Crystal, Symmetry, System, Theory, Remark, Result, lab value
Rh₃Cu₂LiS₆, R3̄, -, PET-OMat-S (machine-learned potential), -, maximum zone-centre phonon frequency ω_max of the modelled cell 367.1 1/cm, -
Ca₃SiO₅, P4̄3m, -, TM, -, heat of formation -3.0 eV/atom, Ca3SiO5 (phase not stated): formation enthalpy -2931 kJ/mol (298 K)
CdI2-type HfS₂, -, [11̄00]–[112̄0] shear strain: +3%, r²SCAN+D3(BJ), -, total energy per atom referenced to zero strain 3.905 meV/atom; τ 1.866 GPa, -
In₂Y₄O₉, Cm, -, r2SCAN, -, heat of formation -3.1 eV/atom, -
RhAgSe₂, R3̄m, -, LDA, -, heat of formation -0.2 eV/atom, -
AuPtMo₂, Cmmm, lattice fixed to that of Nb₂PtAu, LDA, -, DOS near EF (about ±0.2 eV) 1.038 states/eV per atom; average electron speed at the Fermi level 3.399 10⁵ m/s, -
Ge₂As₂Te₅, P3̄m1, "ε_[112̄0] = -0.75%, uniaxial", LDA, -, total energy per atom referenced to zero strain 0.389 meV/atom; applied uniaxial stress (σ > 0 for tension) -0.637 GPa, -
hexagonal close-packed Sr, -, -, PET-OMAD-S (machine-learned potential), -, Debye temperature ΘD from the average sound velocity 132.2 K, Sr (Fm-3m): Debye temperature 147 K (low temperature)
ordered Sn₀.₅Ge₀.₅, Pmma, external pressure of 2 GPa, WC, -, atomic volume 28 Å³ per atom, -
Ni₂RuMo, I4̄m2, -, HSE06, -, softest optical mode frequency at q = 0 (negative if unstable) 124.9 1/cm, -
Nb5Ti, C2/m, -, r2SCAN, -, DOS near EF (about ±0.2 eV) 1.488 states/eV per atom, -
Bi₅Sn₂Hf₄Sb, Fmm2, -, HSE06, -, calculated energy gap 0.0 eV, -
SnNi₂MnSc₂, P3̄m1, -, MACE-MPA-0 (machine-learned potential), -, compression modulus 80 GPa, -
ordered ZrIn₀.₅Ga₀.₅, P4/mmm, -, HSE06, -, elastic tensor component C13 68.57 GPa; elastic tensor component C33 178.4 GPa; elastic tensor component C44 84.34 GPa; VRH Poisson's ratio 0.270; polycrystalline longitudinal sound velocity 4.946 km/s; polycrystalline transverse sound velocity 2.777 km/s, -
LuNa2GaS4, I-4, on the lattice of LuAg2GaS4, MVS, -, calculated energy gap 3.8 eV, -
CoAlF₆, R3̄, -, MACE-MPA-0 (machine-learned potential), -, atomic volume 13 Å³ per atom, -
rock-salt TiN, Fm3̄m, "+2.4% (111) biaxial strain, out-of-plane dimension fixed", LDA, -, DOS near EF (about ±0.2 eV) 0.426 states/eV per atom; average electron speed at the Fermi level 6.902 10⁵ m/s; free-carrier plasma energy averaged over all directions 7.641 eV; free-carrier plasma energy in the ab plane 7.572 eV; c-axis Drude plasma frequency 7.776 eV; ρ × λ (directional average) 6.068 10⁻¹⁶ Ω m², unstrained TiN (Fm-3m): plasma energy 7 eV
WS, P6̄m2, -, PBEsol, -, atomic volume 14 Å³ per atom, -
Ga₂In₅P₇, R3m, -, PET-OMAD-S (machine-learned potential), without LO-TO splitting, highest Γ-point phonon frequency 353 1/cm, -
NiAgP, F4̄3m, -, PBEsol, -, DOS near EF (about ±0.2 eV) 0.647 states/eV per atom; average electron speed at the Fermi level 5.976 10⁵ m/s; VRH shear modulus G 26.94 GPa; aggregate Young's modulus Y (VRH) 75.98 GPa; elastic tensor component C11 196.7 GPa; elastic tensor component C12 113.5 GPa, -
Mg₃SnO₄, P4̄m2, -, HSE06, -, atomic volume 14 Å³ per atom, -
HfSeH2, Pmn21, -2% uniaxial strain along [100], r2SCAN, -, d_max from H to its first coordination shell 2.141 angstrom; average Poisson strain 0.336 %, -
Ru₃Sb₂, P3̄m1, -, r2SCAN, -, DOS near EF (about ±0.2 eV) 0.697 states/eV per atom, -
orthorhombic MoB, -, (100) in-plane biaxial strain of +1.2%, PBEsol+DMFT, -, max. long-lived d moment (PM state) 0.109 Bohr magnetons; maximum instantaneous local moment of a d shell 1.720 Bohr magnetons; quasiparticle mass renormalisation 1.089, -
ZnRb₄Sb₂, R3̄m, -, PBEsol, -, electron band mass 0.23 m0, -
RhV, Cmmm, "ε_[001] = +0.8%, uniaxial", HSE06, -, atomic volume 13 Å³ per atom, unstrained RhV (P4/mmm): volume 13.58 Å³/atom (diffraction)
CdMgSeTe, I212121, -, r2SCAN, without LO-TO splitting, highest Γ-point phonon frequency 271 1/cm, -
Sr₂SbCl, R3̄m, -, PET-OMat-S (machine-learned potential), -, VRH shear modulus G 9.06 GPa; aggregate Young's modulus Y (VRH) 23.79 GPa; elastic tensor component C11 42.56 GPa; elastic tensor component C12 18.34 GPa; elastic tensor component C13 13.19 GPa; elastic tensor component C33 24.81 GPa, -
Lu2BiPO8, C2, -, PBEsol, -, VRH shear modulus G 42.94 GPa; aggregate Young's modulus Y (VRH) 118.0 GPa; VRH Poisson's ratio 0.374; polycrystalline longitudinal sound velocity 5.014 km/s; polycrystalline transverse sound velocity 2.249 km/s, -
NiRh₂W, I4/mmm, -, OFR2, -, calculated energy gap 0.0 eV, -
CdCa₂TeO₆, Fm3̄m, -, MACE-MPA-0 (machine-learned potential), -, atomic volume 14 Å³ per atom, -
Cd₃Be₂STe₄, Imm2, external pressure of 6 GPa, r2SCAN, -, d_max from Cd to its first coordination shell 2.770 angstrom; ΔV/V0 -9.489 %, -